MgHfP2 [R-3m, no. 166]; PET-OMat-S (machine-learned potential); volume 19 Å³/atom
SbP5 [Cm, no. 8]; rev-vdW-DF2; bulk modulus 32 GPa
NaAl2S3I [Cm, no. 8], -0.75% biaxial strain in the (001) plane; DD-r²SCANH; calculated smallest direct gap 4.637 eV
CaZrIr2 [P4/mmm, no. 123], -4.5% biaxial strain in the (001) plane; GGA-PBEsol; energy relative to the unstrained cell 56.26 meV/atom; mean in-plane stress, positive in tension -10.78 GPa
LuBiO2S [P3m1, no. 156]; GGA-PBEsol; elastic constant C13 88.39 GPa; elastic constant C33 189.4 GPa; elastic constant C44 72.74 GPa; Poisson's ratio (Hill average) 0.301; longitudinal speed of sound in a polycrystal 4.652 km/s; transverse speed of sound in a polycrystal 2.483 km/s
reidite (ZrSiO4) [I41/a], +2.4% biaxial strain in the (001) plane, other dimensions held; TASK; calculated smallest direct gap 5.274 eV
LiRh2Sn [Fm-3m, no. 225]; r²SCAN; lowest optical phonon at the zone centre (negative if imaginary) 182.3 cm⁻¹
L10 PdCu; DFT-LDA; energy of formation -0.1 eV/atom; vs experimental value: PdCu (Pm-3m): formation enthalpy = -25.3 kJ/mol, or -0.131 eV/atom
K3VS2Se2 [Cmm2, no. 35]; GGA-PBEsol; lowest optical phonon at the zone centre (negative if imaginary) 27.29 cm⁻¹; mean electronic relative permittivity 2.168; long-wavelength refractive index (mean over directions) 1.472
TaAg2Cu3 [P4mm, no. 99], at 4 GPa; r²SCAN+D3(BJ)-ATM; volume 14 Å³/atom
Ni2SnSb [P-6m2, no. 187]; HSE; lowest optical phonon at the zone centre (negative if imaginary) 134.5 cm⁻¹
AgZnVS3O [P1, no. 1]; TASK; hole mass (harmonic mean over directions) 1.032 m_e
SnGe2SiO8 [P-4, no. 81]; HISS; volume 18 Å³/atom
TaNb3Ru4 [Imm2]; PET-OMAD-S (machine-learned potential); transverse speed of sound in a polycrystal 2.065 km/s; elastic Debye temperature 279.6 K
Au2SiTe3 [Cmc21, no. 36]; r²SCAN+D3(BJ) (remark: without LO-TO splitting); top optical phonon 373 cm-1
FeRu3Si4 [Im-3m]; DFT-LDA; energy of formation -0.6 eV/atom
rock-salt InAs [Fm-3m], +2% biaxial strain in the (001) plane, other dimensions held; HISS; lowest optical phonon at the zone centre (negative if imaginary) 70.16 cm⁻¹
GeCd2Zn3O6 [R3]; r²SCAN (remark: without LO-TO splitting); top optical phonon 609 cm-1
PtCu2Al [I-4m2, no. 119], on the lattice of PtNi2Al; HSE; calculated band gap 0.0 eV
PbCd5Te5S [R3, no. 146]; HSE; calculated band gap 0.8 eV
Sc2BiSe [R-3m, no. 166]; r²SCAN; volume 24 Å³/atom
MgRuGa [Pmmm, no. 47], +1.6% biaxial strain in the (100) plane; GGA-PBEsol; density of states within about 0.2 eV of the Fermi level 0.670 states/eV per atom; mean Fermi velocity 4.194 10⁵ m/s; energy relative to the unstrained cell 4.207 meV/atom; mean in-plane stress, positive in tension 1.993 GPa
GeS2O8 [C2/m, no. 12]; HSE06+D3 (remark: doubtful: it relaxed to a cell whose proportions differ from the given one's by over 8%); volume 13 Å³/atom
HfZrO4 [I-4m2]; PET-MAD-S 1.6 (machine-learned potential); mean lattice thermal conductivity at 300 K 10.22 W/(m K); lattice thermal conductivity across the c axis at 300 K 12.79 W/(m K); lattice thermal conductivity along the c axis at 300 K 5.072 W/(m K); mean lattice thermal conductivity at 300 K with a single isotope of each element 10.27 W/(m K)
CdAgScTe3 [P1, no. 1]; PET-OMat-S (machine-learned potential); volume 35 Å³/atom
K2TlVSe4 [I-42m, no. 121], +1% uniaxial strain along [001]; r²SCAN; lowest optical phonon at the zone centre (negative if imaginary) 42.09 cm⁻¹
PtHgS2 [P3m1, no. 156]; GGA-PBEsol (remark: doubtful); lattice constant c 8.419 Å
Pb5C4Ge [I-4]; r²SCAN; density of states within about 0.2 eV of the Fermi level 0.030 states/eV per atom
Gd3ScC [Pm-3m, no. 221]; optB86b-vdW+U; net moment 4.7 μB/atom
Ge5Si3 [R3m, no. 160], -1.2% uniaxial strain along [11-20]; Tersoff (force field); energy relative to the unstrained cell 1.417 meV/atom; uniaxial stress, positive in tension -1.739 GPa
In3P2As [I-4m2, no. 119]; GGA-PBEsol; calculated band gap 0.2 eV
Sc3PtGa2Al3 [P-62m, no. 189]; PET-OMat-S (machine-learned potential); energy of formation -0.8 eV/atom